DFT results

tetragonal Ta2WGa2 [P4/mbm, tetragonal] was studied in r2SCAN, where its volume equals 15.9 Å^3/atom.
Experimentally, Eu2Zn2P3 (C2/m) has a volume of 21.38 Å³/atom (200 K, diffraction). monoclinic Eu2Zn2P3 [C2/m, monoclinic] was studied in r²SCAN+rVV10, where its volume equals 20.4 Å^3/atom.
Within r2SCAN, tetragonal MnGaSi [I4/mmm, tetragonal] is found to have a volume of 13.2 Å^3/atom.
Within r2SCAN, rhombohedral AlSbO3 [R3m, rhombohedral] is found to have a volume of 11.4 Å^3/atom.
Within HSEsol, orthorhombic BaHgGeTe4 [Ama2, orthorhombic] is found to have a volume of 35.8 Å^3/atom.
Within HSEsol, Sn2Te2Se [Pnma] is found to have a volume of 29.4 Å^3/atom.
NdMnSi2 [Cmcm] was studied in r²SCAN+rVV10, where its volume equals 18.3 Å^3/atom.
tetragonal Li8Au [I4/mmm, tetragonal] was studied in PBEsol, where its volume equals 17.5 Å^3/atom.
tetragonal ScAu2 [I4/mmm, tetragonal] was studied in r2SCAN, where its volume equals 18.3 Å^3/atom.
LaBiO2I2 [Pmma] was studied in optB86b-vdW, where its volume equals 25.4 Å^3/atom.
Within r²SCAN+rVV10, orthorhombic Ge2Te2Se [Cmc21, orthorhombic] is found to have a volume of 26.2 Å^3/atom.
hexagonal Rb3TlAu6Se5 [P-62c, hexagonal] was studied in r²SCAN+rVV10, where its volume equals 29.2 Å^3/atom.
Within r2SCAN, monoclinic KPrSiSe4 [P21, monoclinic] is found to have a volume of 29.5 Å^3/atom.
Within r2SCAN, monoclinic Pt2GeBi3 [P21, monoclinic] is found to have a volume of 23.9 Å^3/atom.
Within r2SCAN, tetragonal Ba8AgTa7O16N8 [P4mm, tetragonal] is found to have a volume of 14.2 Å^3/atom.
Within LDA, hexagonal Sc2GaTe [P63/mmc, hexagonal] is found to have a volume of 22.1 Å^3/atom.